Computed values

Calculations on ScF3 in Pm-3m (uniaxial [110] strain of -3%, laterally clamped) with PBEsol (remark: without LO-TO splitting) yield a top optical phonon of 525 cm-1. In experiments on unstrained ScF3 (Pm-3m), the highest zone-centre phonon is 520 cm⁻¹ (powder, infrared absorption band).

Calculations on WPt2S4Te2 in C2/m with PET-OMat-S (machine-learned potential) (remark: without LO-TO splitting) yield a top optical phonon of 317 cm-1.

With PET-MAD-S 1.6 (machine-learned potential), we obtain for Ga2Ag3 in P-3m1 (remark: without LO-TO splitting) a top optical phonon of 207 cm-1.

Calculations on Pb2SrBa3O6 in P-3m1 with SevenNet-0 (machine-learned potential) (remark: without LO-TO splitting) yield a top optical phonon of 587 cm-1.

With Stillinger-Weber (force field), we obtain for Zn3STe2 in Imm2 (remark: without LO-TO splitting) a top optical phonon of 420 cm-1.

Calculations on Tl2H4AsPO8 in C2 with MACE-MPA-0 (machine-learned potential) (remark: without LO-TO splitting) yield a top optical phonon of 2595 cm-1.

Calculations on SnSr3S4 in Pm-3m with PBEsol (remark: without LO-TO splitting) yield a top optical phonon of 225 cm-1.

Calculations on NiSrF4 in Cmcm with MACE-MPA-0 (machine-learned potential) (remark: without LO-TO splitting) yield a top optical phonon of 541 cm-1.

Calculations on PbBe3S4 in P-43m with PBEsol+D3(BJ) (remark: without LO-TO splitting) yield a top optical phonon of 503 cm-1.

Calculations on CaO4 in C2/c with SevenNet-l3i5 (machine-learned potential) (remark: doubtful: it relaxed to a cell whose proportions differ from the given one's by over 8%; without LO-TO splitting) yield a top optical phonon of 1198 cm-1.

With SevenNet-l3i5 (machine-learned potential), we obtain for InGa4As4Sb in Cm (remark: without LO-TO splitting) a top optical phonon of 225 cm-1.

Calculations on VMoAlGe3 in Cm with MACE-MPA-0 (machine-learned potential) (remark: without LO-TO splitting) yield a top optical phonon of 306 cm-1.